C3H7NO7Zn (P212121): theory against experiment

Volume: calculated: r2SCAN+rVV10 9.82 Å³/atom | measured: 10.19 Å³/atom (293 K, diffraction)